Computed values

Crystal & Space group & Theory & Result & measured \\
\hline
Sc3AlN4 & P4/mmm & r²SCAN & elastic modulus C33 416.8 GPa; elastic modulus C44 192.3 GPa; polycrystalline Poisson's ratio ν (Hill average) 0.189; longitudinal sound speed in the polycrystalline material 10.29 km s⁻¹; v_t (polycrystal) 6.372 km s⁻¹; θ_D from the mean sound velocity 948.7 K & - \\
Cs3NbO8 & I-42m & vdW-DF-cx & elastic modulus C33 46.58 GPa; elastic modulus C44 9.15 GPa; polycrystalline Poisson's ratio ν (Hill average) 0.321; longitudinal sound speed in the polycrystalline material 3.278 km s⁻¹; v_t (polycrystal) 1.684 km s⁻¹; θ_D from the mean sound velocity 212.3 K & - \\
CaZnO2 & P3m1 & LDA & elastic modulus C33 133.6 GPa; elastic modulus C44 18.55 GPa; polycrystalline Poisson's ratio ν (Hill average) 0.404; longitudinal sound speed in the polycrystalline material 5.834 km s⁻¹; v_t (polycrystal) 2.342 km s⁻¹; θ_D from the mean sound velocity 328.1 K & - \\
hcp Pd & - & PBEsol & elastic modulus C33 300.8 GPa; elastic modulus C44 31.62 GPa; polycrystalline Poisson's ratio ν (Hill average) 0.402; longitudinal sound speed in the polycrystalline material 4.622 km s⁻¹; v_t (polycrystal) 1.868 km s⁻¹; θ_D from the mean sound velocity 257.7 K & Pd (Fm-3m): longitudinal speed of sound 4372 m/s (polycrystal, 293 K), transverse speed of sound 1.958 km/s (298 K, quasi-isotropic), Debye temperature 267 K; Pd (fcc, Fm-3m): Poisson's ratio 0.39 \\
alpha-AlF3 & R-3c & AM05 & elastic modulus C33 159.8 GPa & - \\
beta-GaS & P63/mmc & rev-vdW-DF2 & elastic modulus C33 40.04 GPa; elastic modulus C44 9.42 GPa; polycrystalline Poisson's ratio ν (Hill average) 0.246 & C33 38 GPa (Brillouin scattering by Polian et al.), C44 8 GPa (295 K, ultrasound) \\
rutile GeO2 & P42/mnm & PBE+D3(BJ) & elastic modulus C33 508.7 GPa; elastic modulus C44 136.8 GPa; polycrystalline Poisson's ratio ν (Hill average) 0.255; longitudinal sound speed in the polycrystalline material 7.975 km s⁻¹; v_t (polycrystal) 4.571 km s⁻¹; θ_D from the mean sound velocity 711.7 K & C33 599.4 GPa (single crystal, ultrasonics), C44 161.5 GPa (single crystal, ultrasonics), Poisson's ratio 0.26 (tetragonal), longitudinal speed of sound 8.56 km/s (rutile, 298 K), transverse speed of sound 4.9 km/s (rutile, 298 K), Debye temperature 870 K (tetragonal) \\
Pb3S2Se & P-3m1 & PBEsol & elastic modulus C33 82.98 GPa; elastic modulus C44 49.92 GPa; polycrystalline Poisson's ratio ν (Hill average) 0.266; longitudinal sound speed in the polycrystalline material 3.555 km s⁻¹; v_t (polycrystal) 2.006 km s⁻¹; θ_D from the mean sound velocity 222.6 K & - \\
Mg3SSe2 & I-4m2 & optB88-vdW & elastic modulus C33 62.92 GPa; elastic modulus C44 25.98 GPa; polycrystalline Poisson's ratio ν (Hill average) 0.341; longitudinal sound speed in the polycrystalline material 5.123 km s⁻¹; v_t (polycrystal) 2.519 km s⁻¹; θ_D from the mean sound velocity 285.0 K & - \\
Hf3TaC4 & P4/mmm & PBEsol & elastic modulus C33 605.7 GPa; elastic modulus C44 191.1 GPa & - \\
ordered MgS0.5Se0.5 & P-4m2 & PBE & elastic modulus C33 63.21 GPa; elastic modulus C44 26.20 GPa; polycrystalline Poisson's ratio ν (Hill average) 0.341; longitudinal sound speed in the polycrystalline material 5.284 km s⁻¹; v_t (polycrystal) 2.598 km s⁻¹; θ_D from the mean sound velocity 297.5 K & - \\
ordered Ge0.75Si0.25 & P-4m2 & r²SCAN & elastic modulus C33 133.1 GPa; elastic modulus C44 71.11 GPa; polycrystalline Poisson's ratio ν (Hill average) 0.190; hardness (Vickers, empirical estimate) 8.928 GPa; longitudinal sound speed in the polycrystalline material 5.779 km s⁻¹; v_t (polycrystal) 3.574 km s⁻¹ & - \\